| crystal | space group | system | theory | remark | result | expt. |
|---|---|---|---|---|---|---|
| Ge11C | C2 | - | DFT-LDA | doubtful: it includes the strain energy of another functional's geometry | formation energy 0.32 eV/atom | - |
| Cs2HgF5 | P4/mmm | neutral missing fluorine atom (v_F) (6-fold site), 32-atom cell, from the pure elements | BEEF-vdW | doubtful: it includes the strain energy of another functional's geometry | formation energy 1.04 eV | - |
| MgZr3Sc3Sn | Pm | - | SCAN+rVV10 | - | volume 22.5 Å³/atom | - |
| Co3Al4 | R-3m | (0001) facet, 6.4 Å film | HSE03 | - | computed band gap 0.00 eV | - |
| HfZr2Zn3 | P4/mmm | neutral Zr-on-Hf antisite, 24-atom cell | DFT (PBEsol) | - | density of states within about 0.4 eV of the Fermi level 0.486 states/eV per atom | - |
| wurtzite gallium monophosphide | P63mc | - | DFT (PBEsol) | - | computed widest gap near the Fermi level 1.292 eV; computed gap between filled and empty levels 1.292 eV | GaP (wurtzite, P63mc): band gap 2.13 eV (nanostructure, 4 K) |
| Sn2AsTe | P-3m1 | neutral missing tin atom (v_Sn) (next to 6 Te), 36-atom cell | r2SCAN meta-GGA | - | mean outward shift of the defect site's first shell of neighbours 0.019 Å; largest shift of a host atom 0.198 Å | - |
| SrAgBiSe3 | P21/m | (0 1 0) facet, 6.3 Å film | r2SCAN+D3(BJ) | - | computed band gap 1.07 eV | - |
| InAl4PAs4 | Cm | (010) surface, 8.1 Å film | r2SCAN meta-GGA | - | surface energy 0.80 J/m2 | - |
| Pb2CdSe2Te | P-3m1 | neutral missing lead atom (v_Pb), 24-atom cell, from the pure elements | PET-OMat-S (machine-learned potential) | - | formation energy 1.78 eV | - |
| Zr4Au3In | P4/mmm | neutral Au vacancy (site 2 of 3), 32-atom cell | r2SCAN+SOC | - | density of states within about 0.4 eV of the Fermi level 0.928 states/eV per atom | - |
| FeBi2F8 | C2/m | neutral interstitial bismuth (Bi_i), 33-atom cell | HSE06 hybrid DFT | - | computed gap between filled and empty levels 1.146 eV; net spin moment of the cell 13 μB; largest spin moment on one atom 3.623 μB | - |
| SrCeN2 | R-3m | (10-10) facet, 10.4 Å film | r2SCAN+D3(BJ) | - | work function 2.87 eV | - |
| Y4ZnC2Bi | P-6m2 | zirconium incorporated on the yttrium sublattice (Zr_Y) (site 2 of 2), 1 in 16 | HSE06 hybrid DFT | doubtful: it includes the strain energy of another functional's geometry | substitution energy -0.82 eV | - |
| Sr2LaAg6 | P6/mmm | (10-10) facet, 21.3 Å film | r2SCAN meta-GGA | - | mean distance to the nearest neighbour 2.938 Å; distance between the film's outermost nuclei 19.04 Å; shortest distance between two atoms 2.719 Å | - |
| YSc6InN8 | P4/mmm | neutral missing scandium atom (v_Sc) (site 2 of 3), 32-atom cell | r2SCAN meta-GGA | - | mean outward shift of the defect site's first shell of neighbours 0.126 Å; largest shift of a host atom 0.131 Å | - |
| FeIr3 | P4/mmm | yttrium incorporated on the iridium sublattice (Y_Ir) (site 2 of 2), 1 in 24 | DFT (PBEsol) | - | density of states within about 0.4 eV of the Fermi level 1.087 states/eV per atom; spin polarisation near the Fermi level 2.00 %; net spin moment of the cell 0.198 μB; largest spin moment on one atom 2.350 μB | - |
| SrMg2Rh | Cmcm | (0 0 1) facet, 4.0 Å film | DFT-LDA | - | work function 3.48 eV | - |
| SnF3 | Fm-3m | (0 0 1) facet, 4.3 Å film | HSE06 hybrid DFT | - | electron affinity 4.36 eV | - |
| Hg8STe7 | Fmm2 | neutral Hg vacancy (site 1 of 4), 32-atom cell, from the pure elements | HSE06 hybrid DFT | doubtful: it includes the strain energy of another functional's geometry | formation energy 1.91 eV | - |
| MgSiPAs | I212121 | - | r2SCAN meta-GGA | - | lattice constant a 5.779 Å; lattice constant b 5.853 Å; lattice constant c 10.44 Å | - |
| HfGeO4 | C2/c | Si substituting for Ge, 1 in 4 | DFT-LDA | - | computed widest gap near the Fermi level 4.262 eV; computed gap between filled and empty levels 4.262 eV | - |
| TaMo3Se4Te4 | P1 | neutral missing selenium atom (v_Se) (site 2 of 4), 24-atom cell | optB88-vdW | - | density of states within about 0.4 eV of the Fermi level 0.180 states/eV per atom | - |
| HgBiAs | P3m1 | neutral bismuth on the arsenic site (Bi_As), 27-atom cell, from the pure elements | r2SCAN+SOC | doubtful: it includes the strain energy of another functional's geometry | formation energy 0.01 eV | - |
| Co5CuAl6 | Cmmm | (010) surface, 6.1 Å film | r2SCAN meta-GGA | doubtful: it includes the strain energy of another functional's geometry | surface energy 2.25 J/m2 | - |
| Ag3NO3Se | R3c | - | r2SCAN+rVV10 | - | computed widest gap near the Fermi level 0.923 eV; computed gap between filled and empty levels 0.923 eV | - |
| Sc6N5 | C2/m | neutral missing nitrogen atom (v_N) (site 3 of 3), 33-atom cell | r2SCAN meta-GGA | - | mean outward shift of the defect site's first shell of neighbours 0.075 Å; largest shift of a host atom 0.083 Å | - |
| Ca2Ni3GaGe4 | P-4m2 | neutral missing nickel atom (v_Ni) (4-fold site), 30-atom cell | r2SCAN meta-GGA | - | density of states within about 0.4 eV of the Fermi level 0.407 states/eV per atom | - |
| Sr2Fe3O3S2 | Pbam | neutral missing oxygen atom (v_O) (3-fold site), 40-atom cell, from the pure elements | HSE06 hybrid DFT | doubtful: it includes the strain energy of another functional's geometry | formation energy 3.88 eV | - |
| L10 AuCu | P4/mmm | Mn substituting for Cu, 1 in 16 | r2SCAN meta-GGA | doubtful | substitution energy -0.47 eV | - |
| GeTe2 (germanium ditelluride) | I-42d | (1 1 0) facet, 10.3 Å film | HSE06 hybrid DFT | - | computed smallest direct gap 0.996 eV | - |
| ScAgTe2 | P-421m | (0 0 1) facet, 13.7 Å film | r2SCAN+D3(BJ) | - | electron affinity 4.19 eV | - |